Within HSE06@PBE, a 2D sheet of MoSSe [Cm] (thickness 1 layer) is found to have a theoretical E$_g$^dir of 2.136 eV.
Within r2SCAN+D3(BJ), a 2D sheet of GeSSe [P3m1] (3 monolayers) (remark: doubtful: the gap is so narrow that the bands may be crossed or inverted) is found to have a theoretical E$_g$^dir of 0.616 eV.
When bulk InCuSe2 (chalcopyrite, I-42d) is measured, the band gap is 1.02 eV (approximate). The (110) face of alpha-InCuSe$_2$ (8.3-Å-thick slab) was studied in LDA, where its theoretical E$_g$^dir equals 0.532 eV.
A (100) thin film of ordered Ga$_{0.5}$Al$_{0.5}$N (approximately 10 Å in thickness, {11-20}-oriented in the parent hexagonal frame, antimony in place of the outermost aluminum) was studied in HSE06@PBE, where its theoretical E$_g$^dir equals 3.389 eV.
Within PBEsol, the (11$\bar{2}$0) face of Zn$_2$MgS$_2$Se [P3m1] (5.9-Å-thick slab) is found to have a theoretical E$_g$^dir of 2.502 eV.
In experiments on GaSe (P63mc), the band gap is 3.5 eV (film, 1 layer, 77 K, scanning tunnelling spectroscopy). A 2D sheet of δ-GaSe [P6$_3$mc] (thickness 1 layer) was studied in LDA, where its theoretical E$_g$^dir equals 2.030 eV.
In the lab, bulk LiCl (NaCl structure, Fm-3m) shows a band gap of 9.4 eV. The (001) surface of rock-salt LiCl [Fm-3m] (15.4 Å film) was studied in HSE06@PBE, where its theoretical E$_g$^dir equals 7.143 eV.
As measured, InP (P63mc) has a band gap of 1.42 eV (nanostructure, 300 K, photoluminescence). The (10$\bar{1}$0) face of wurtzite InP [P6$_3$mc] (3.6-Å-thick slab) was studied in HSE03, where its theoretical E$_g$^dir equals 2.264 eV.